Formula	Space group	System	Theory	Remark	Result	lab value
CsCl-type ZrRu	-	at 4 GPa	DFT-PBEsol	-	V/N 16.6 Å^3/atom	ZrRu (Pm-3m) at ambient pressure: volume 17.16 Å³/atom (diffraction)
Ge1 Hf2 N4	No. 122	-	PET-MAD-S 1.6 (machine-learned potential)	-	enthalpy of formation -1.26 eV/atom	-
Al3 Mg10 Tl1	No. 8	-	PET-MAD-S 1.6 (machine-learned potential)	without LO-TO splitting	highest Γ-point phonon frequency 316 cm-1	-
NiCuZn2	Pmmm	-2.4% biaxial strain in the (010) plane	DFT-PBEsol	-	D(E) averaged from about 0.2 eV below to about 0.2 eV above EF 0.417 states/eV per atom; ⟨vF⟩ 6.407 10⁵ m/s	-
Al1 Ga1 In1 P3	No. 156	+1% biaxial strain in the (0001) plane	TASK	-	reciprocal of the direction-averaged inverse hole effective mass 0.301 m_0	-
Nb2 O5	No. 10	-	HSE06@PBE	-	computed bandgap 3.57 eV	band gap 3.1 eV (monoclinic, powder, diffuse reflectance spectroscopy)
O8 Ta1 Ti2 V1	No. 25	-	DFT-PBEsol	-	total magnetic moment per atom 0.13 Bohr magnetons per atom	-
Nb2 O8 Ru1 V1	No. 71	+2% biaxial strain in the (001) plane	MACE-MPA-0 (machine-learned potential)	-	V/N 11.9 Å^3/atom	-
rutile NiF₂	No. 136	-	hybrid DFT (HSE06)	-	computed minimum direct energy gap 5.976 eV; max. atomic spin moment ms 1.780 Bohr magnetons	band gap 9.0 eV, ordered moment 2 μB (rutile, for Ni)
Ca4 O6 Pd1	No. 167	-1.2% biaxial strain in the (0001) plane	LAK	-	V/N 12.8 Å^3/atom	-
wurtzite InAs	P63mc	-2% biaxial strain in the (0001) plane	PET-OMat-S+D3(BJ) (machine-learned potential)	without LO-TO splitting	highest Γ-point phonon frequency 217 cm-1	InAs (P63mc): highest zone-centre phonon 217.2 cm⁻¹ (nanostructure, 78 K, Raman scattering)
ordered AlAs₀.₅Sb₀.₅	No. 115	-	revPBE	-	effective mass of electrons 0.10 m_0	-
rock-salt MgS	-	-	DFT-PBEsol	-	V/N 17.4 Å^3/atom	volume 17.61 Å³/atom (diffraction)
orthorhombic tridymite (SiO₂)	No. 20	+3% uniaxial strain along [010]	revPBE	doubtful	reciprocal of the direction-averaged inverse hole effective mass 3.005 m_0	-
AuAg2	P-3m1	-	PET-OMAD-S (machine-learned potential)	without LO-TO splitting	highest Γ-point phonon frequency 161 cm-1	-
Mo2SSe3	-	sheet, +4% uniaxial strain along a shortest lattice vector	rev-vdW-DF2	-	E(ε) − E(0) 15.50 meV/atom; in-plane uniaxial stress (+ tensile, − compressive) 3.795 N/m	-
Al1 As1 O3	No. 160	at 4.5 GPa	DFT-PBE	-	reciprocal of the direction-averaged inverse hole effective mass 1.413 m_0	-
cubic perovskite LaAlO₃	-	-3% uniaxial strain along [110]	DFT-PBE	-	V/N 11.0 Å^3/atom	unstrained LaAlO3 (Pm-3m): volume 11.11 Å³/atom (diffraction)
Al2 In1 N3	No. 8	+0.8% biaxial strain in the (100) plane	DFT-PBE	-	computed minimum direct energy gap 1.759 eV	-
N1 Ta1 W1	No. 156	-	LAK	-	D(E) averaged from about 0.2 eV below to about 0.2 eV above EF 0.595 states/eV per atom; ⟨vF⟩ 5.993 10⁵ m/s	-
ordered RuGe₀.₇₅Si₀.₂₅	No. 146	-1% biaxial strain in the (0001) plane	DFT-PBE	-	V/N 14.1 Å^3/atom	-
PtCoB2	I-4m2	-	DFT (LDA)	-	D(E) averaged from about 0.2 eV below to about 0.2 eV above EF 0.269 states/eV per atom	-
ordered SrHf₀.₅Ti₀.₅O₃	No. 225	+2% biaxial strain in the (001) plane, other dimensions held	DFT-PBEsol	doubtful	E(ε) − E(0) 12.79 meV/atom	-
1T-HfS₂	No. 164	-	DFT-PBEsol	-	computed minimum direct energy gap 1.698 eV	-
SrLuCuS3	Cmcm	-	MACE-MPA-0 (machine-learned potential)	-	V/N 21.1 Å^3/atom	volume 21.15 Å³/atom (298 K, diffraction)
half-Heusler MgCuSb	No. 216	+1.5% biaxial strain in the (001) plane, other dimensions held	DFT-PBE	-	D(E) averaged from about 0.2 eV below to about 0.2 eV above EF 0.160 states/eV per atom; ⟨vF⟩ 6.508 10⁵ m/s; E(ε) − E(0) 3.709 meV/atom; avg. in-plane stress (+ = tension) 2.091 GPa	-
Co2 Pt3 Si10	No. 139	+2.4% biaxial strain in the (001) plane, other dimensions held	SevenNet-l3i5 (machine-learned potential)	-	E(ε) − E(0) 15.71 meV/atom; avg. in-plane stress (+ = tension) 6.648 GPa	-
Cd2SeTe	R3m	-1.2% biaxial strain in the (0001) plane	DFT-PBE	-	lowest zone-center optical phonon frequency (negative if imaginary) 30.81 cm-1	-
Co2 Ni1 Ru1 Si8	No. 65	-	DFT-PBE	-	D(E) averaged from about 0.4 eV below to about 0.4 eV above EF 0.335 states/eV per atom	-
V2TaCrC4	C2/m	on the lattice of V2TaMoC4	DFT-PBE	-	computed bandgap 0.00 eV	-
C2 Hf1 Si1	No. 160	+2.25% biaxial strain in the (0001) plane, other dimensions held	DFT-PBE	-	lowest zone-center optical phonon frequency (negative if imaginary) 141.0 cm-1; average high-frequency dielectric constant 11.53; long-wavelength refractive index n∞ averaged over polarisation directions 3.395	-
Mo1 Se3 Te1 V1	No. 156	on the lattice of WMoSe3Te	rev-vdW-DF2	-	computed bandgap 0.00 eV	-